At the HSEsol level, La2BiInO7 (P4122) shows a volume per atom of 14.3 A^3/atom.
At the r2SCAN meta-GGA level, C1 N3 Nb4 (P-6m2, hexagonal) shows a volume per atom of 11.0 A^3/atom.
At the r2SCAN meta-GGA level, the (101) cadmium tin diphosphide chalcopyrite surface shows a specific surface energy of 0.69 J/m^2.
According to r2SCAN meta-GGA, Cu6IrO8 (P-1) has a bulk modulus B of 125 GPa.
At the r2SCAN meta-GGA level, the (10-10) surface of Pt2Ge (P-3) shows a specific surface energy of 1.15 J/m^2.
At the r2SCAN+rVV10 level, K1 Pt1 Se2 (I4/mmm, tetragonal) shows a mass per unit volume of 5.86 g/cm^3, a signed distance to the hull of all other phases (positive above) of 565 meV per atom, a cohesive energy of the solid of 3.38 eV atom⁻¹ and a density of states at the Fermi energy of 0.93 per eV per atom.
According to r2SCAN meta-GGA, the (001) Be1 Ge4 Sb2 Ti3 surface (P4/nmm, tetragonal) (slab: large) has a r2SCAN-calculated adsorption energy E_ads for OH of 0.01 eV.
According to HSE06 hybrid DFT, Mg1 O2 Rb2 (I-42d, tetragonal) has a ΔH_f of -1.50 eV atom⁻¹.
At the r2SCAN meta-GGA level, As1 C2 Ti3 (P-3m1, trigonal) shows a theoretical bandgap of 0.00 eV.
According to r2SCAN+rVV10, Pt3CuAg2 (P-3m1) has a mass per unit volume of 15.94 g/cm^3, a signed distance to the hull of all other phases (positive above) of 5 meV per atom, a cohesive energy of the solid of 4.91 eV atom⁻¹ and a density of states at the Fermi energy of 0.38 per eV per atom.
At the r2SCAN meta-GGA level, the point defect V_O× in Na1 O6 Rb1 Ta2 (P4/mmm, tetragonal) shows a vacancy-induced Δμ_tot of 0.00 μ_B.
According to HSE06 hybrid DFT, Ba3 Pt1 S4 Se2 Zr1 (Cc, monoclinic) has a theoretical minimum direct band gap of 2.50 eV.
According to r2SCAN meta-GGA, the (012) Bi4 Ni2 Pb2 Tl1 surface (Pmn21, orthorhombic) (spin-paired calculation) has a specific surface energy of 0.16 J/m^2.
At the r2SCAN meta-GGA level, ilmenite silver metaantimonate shows a net magnetization of 0.00 μ_B/atom.
According to r2SCAN, at 300 K with vibrations, Co1 Mg6 O7 (R-3, rhombohedral) has a r2SCAN volume at 300 K including vibrational effects of 9.47 A^3/atom.
At the r2SCAN meta-GGA level, Fe1 Mn1 Ti2 (Fm-3m, cubic) shows a volume per atom of 14.1 A^3/atom.
At the r2SCAN+rVV10 level, Al2 As4 Be1 Ge1 (I-4, tetragonal) shows a mass per unit volume of 4.27 g/cm^3, a signed distance to the hull of all other phases (positive above) of 17 meV per atom and a cohesive energy of the solid of 3.87 eV atom⁻¹.
At the HSE06 hybrid DFT level, As1 Cu1 Te1 (Pnma, orthorhombic) shows a theoretical bandgap of 0.00 eV.
According to r2SCAN meta-GGA, rhombohedral iron(III) sulphate has a bulk modulus B of 50 GPa.
According to HSE06 hybrid DFT, Hg2 Se3 Te1 Zn2 (C2, monoclinic) has a theoretical bandgap of 0.93 eV.
According to r2SCAN+rVV10, Nb1 Rb1 Se2 (P63/mmc, hexagonal) has a bulk modulus B of 66 GPa.
According to r2SCAN meta-GGA, Al7 Mn7 Ni2 (Pmm2, orthorhombic) (remark: the magnetic order is undecided) has a net magnetization of 0.93 μ_B/atom.
At the a hybrid's calculation of manganese's light (HSE06 ΔSCF on r2SCAN+U's structure, scaled to measurement) level, Ca12 Ge1 Hf5 O24 (P-1, triclinic) shows an emission energy E_em of Mn²⁺ of 1.59 eV.
According to r2SCAN+rVV10, ordered In0.5Al0.5F3 (R-3, rhombohedral) has a net magnetization of 0.00 μ_B/atom.